Calculated properties

Q: What does r2SCAN+rVV10 give for ThTeSe [Pnma]?
A: The volume per atom is 28.0 Å^3/atom.

Task: estimate the r²SCAN result for TaNb2SnC2 [P-6m2] (no spin).
Answer: volume per atom 14.2 Å^3/atom

Q: What does r²SCAN give for B1 NbC?
A: The volume per atom is 11.3 Å^3/atom.
As measured, it has a volume of 11.16 Å³/atom (diffraction).

Task: estimate the r²SCAN result for CdBaO [P4/nmm].
Answer: volume per atom 22.0 Å^3/atom

Q: What does r2SCAN+rVV10 give for LiMg$_2$O$_2$H$_2$F$_3$ [P3m1]?
A: The volume per atom is 9.9 Å^3/atom.

Q: What does r2SCAN+rVV10 give for BaMg2N2 [P-3m1]?
A: The volume per atom is 15.6 Å^3/atom.

Q: What does r²SCAN give for Al$_2$Si$_2$O$_7$ [Aea2]?
A: The volume per atom is 12.9 Å^3/atom.

Task: estimate the r²SCAN result for VMgBaN$_3$ [Cmcm].
Answer: volume per atom 13.8 Å^3/atom